DFT results

Within r2SCAN, a neutral S-site vacancy (V_S) in pyrargyrite (Ag3SbS3) (relative to the pure elements, supercell of 28 atoms) (remark: doubtful: it includes the strain energy of another functional's geometry) is found to have a defect formation enthalpy ΔHf of 1.93 eV.
Within PBEsol, β-Nb2N [P-31m] is found to have a density of states within about 0.4 eV of the Fermi energy of 0.414 states/eV per atom.
A sheet of skippenite (Bi2Se2Te) (3 monolayers) was studied in HSE06@PBE, where its electron affinity (EA) equals 4.62 eV.
The (11-20) surface of MnZnS2 [P3m1] (7.7 Å film) was studied in HSE06 (remark: not the ground state), where its largest atomic spin magnetic moment equals 4.490 μB.
A (100) slab of AlSb [I-4m2] (d_slab = 8.2 Å) was studied in PBE, where its work function equals 4.38 eV. Measurements on AlSb (zincblende, F-43m) find a work function of 4.86 eV.
Within r2SCAN, a neutral Mg-site vacancy (V_Mg) (site 1 of 2) in ordered Mg0.75Zn0.25O [Cmmm] (periodic cell with 32 atoms) is found to have a computed widest gap in the density of states around EF of 3.803 eV and a computed E_LUMO − E_HOMO of 0.000 eV.
Within optB86b-vdW, the (010) surface of Ti2HfCN2 [Imm2] (8.7 Å film) is found to have a work function of 3.20 eV.
Within PBEsol, a (110) slab of bcc Au (d_slab = 9.3 Å) is found to have a density of states within about 0.2 eV of the Fermi energy of 0.327 states/eV per atom.
An Ag-for-Zn substitution (Ag_Zn) (site 3 of 4) in ordered Mg0.125Zn0.875O [Amm2] (sublattice concentration 1/14) was studied in revPBE, where its cell spin magnetic moment equals 1 μB and its largest atomic spin magnetic moment equals 0.286 μB.
A neutral N vacancy (next to 3 Ge and 1 Si) in SiGe5N8 [R-3m] (28-atom cell, from the pure elements) was studied in r2SCAN (remark: doubtful: it includes the strain energy of another functional's geometry), where its defect formation enthalpy ΔHf equals 2.93 eV.
Within PBE, a (100) film of Al2Cu (around 9 angstroms thick, outermost aluminum swapped out for iridium) is found to have a work function of 4.85 eV.
Sc3In2GaN6 [P2/m] was studied in PBEsol, where its density ρ equals 6.297 g cm⁻³, its average distance from each atom to its closest neighbor equals 2.230 Å, its unit cell dimension a equals 5.464 Å, its b-axis length equals 3.196 Å, its lattice constant c equals 7.827 Å and its interaxial angle β in the conventional cell equals 90.98 °.
A (11-20) slab of ordered InP0.4As0.6 [R3m] (d_slab = 4.2 Å) was studied in PBEsol, where its average distance from each atom to its closest neighbor equals 2.531 Å, its separation of the film's two opposite outermost atomic planes equals 2.793 Å and its shortest interatomic distance equals 2.485 Å.
Within PW91, a (110) slab of SrCaOsH6 [F-43m] (d_slab = 7.8 Å) is found to have an electron affinity (EA) of 2.35 eV.
Within r2SCAN+rVV10, a Ga-for-As substitution (Ga_As) in MnP-type CoAs (sublattice concentration 1/16) is found to have a density of states within about 0.4 eV of the Fermi energy of 0.431 states/eV per atom, a cell spin magnetic moment of 3.838 μB and a largest atomic spin magnetic moment of 0.514 μB.
Pt2Bi3P [P21] was studied in HSE06, where its computed electronic band gap equals 0.00 eV.
MgSb2 [P21/m] was studied in LDA, where its computed electronic band gap equals 0.00 eV.
Within PET-OMAD-S (machine-learned potential), an Ir-for-Ru substitution (Ir_Ru) in RuNiAgAl2 [I4mm] (sublattice concentration 1/5) is found to have an energy of substitution of -0.79 eV.
Within PBEsol, orthorhombic tridymite (SiO2) [C2221] is found to have a unit cell dimension a of 5.001 Å, a b-axis length of 8.877 Å, a lattice constant c of 8.315 Å, a density ρ of 2.162 g cm⁻³, an average distance from each atom to its closest neighbor of 1.615 Å and a shortest interatomic distance of 1.610 Å. As measured, it has a = 5.034, b = 8.755, c = 8.212 Å (diffraction, on the paper's own axes) and a density of 2.26 g/cm³ (α-tridymite).
TiIn [P4/mmm] was studied in PBE+rVV10L, where its density of states within about 0.2 eV of the Fermi energy equals 0.793 states/eV per atom and its ⟨vF⟩ equals 3.692 10⁵ m/s.
Within PBE, a (010) slab of GeCSi6 [Cm] (d_slab = 7.4 Å) is found to have a surface energy γ of 1.23 J/m^2.
Within PBEsol, the (11-20) surface of alpha-LiAlO2 [R-3m] (8.4 Å film) is found to have an average distance from each atom to its closest neighbor of 1.879 Å, a separation of the film's two opposite outermost atomic planes of 7.037 Å and a shortest interatomic distance of 1.767 Å.
Substitutional Sn (Sn_In) (site 2 of 2) in In [P63/mmc] (6.25% Sn doping) was studied in PBE+D3(BJ), where its density of states within about 0.4 eV of the Fermi energy equals 0.458 states/eV per atom.
A sheet of 1T-SnSe2 [P-3m1] (3 layers) was studied in r2SCAN+rVV10, where its electron affinity (EA) equals 5.33 eV. In the lab, SnSe2 (P-3m1) shows an electron affinity of 5.18 eV (n-type).
Within PBEsol, a Ti-for-Hf substitution (Ti_Hf) (8-fold site) in Hf5GaSn3 [P63/mcm] (sublattice concentration 1/20) is found to have an energy of substitution of 0.04 eV.
A Cr-for-Mo substitution (Cr_Mo) (next to 3 Se and 3 Te) in MoSeTe [P-6m2] (8.33% Cr doping) was studied in rev-vdW-DF2 (remark: doubtful), where its computed widest gap in the density of states around EF equals 0.244 eV and its computed E_LUMO − E_HOMO equals 0.244 eV.
A Pb-for-Li substitution (Pb_Li) (site 1 of 2) in Li2TaNbO6 [R3] (sublattice concentration 1/8) was studied in PET-OMat-S (machine-learned potential), where its energy of substitution equals 3.67 eV.
A (100) slab of TiMo [Cmmm] (d_slab = 11.1 Å) was studied in PBE, where its work function equals 3.66 eV.
Within PBE, a S-for-I substitution (S_I) (site 1 of 2) in Sc8P3I3 [P-1] (sublattice concentration 1/6) is found to have an energy of substitution of -3.47 eV.
Within r2SCAN, TiNb5CrWC4 [Pm] (remark: doubtful: it includes the strain energy of another functional's geometry) is found to have an E_form of -0.48 eV/atom.
BaSrZrTiO6 [Pmm2] was studied in SevenNet-0 (machine-learned potential), where its G_VRH equals 70.61 GPa, its E_VRH equals 178.3 GPa, its ω_max(Γ) of the simulation cell equals 754.6 cm⁻¹, its Poisson's ratio (Hill) equals 0.263, its longitudinal wave velocity of the polycrystalline aggregate equals 6.369 km/s and its vt (polycrystal) equals 3.613 km/s.
A neutral Te-site vacancy (V_Te) (next to 3 Ge) in a sheet of GeSb2SeTe3 (relative to the pure elements, supercell of 28 atoms) was studied in PET-MAD-S 1.6 (machine-learned potential), where its defect formation enthalpy ΔHf equals 1.39 eV.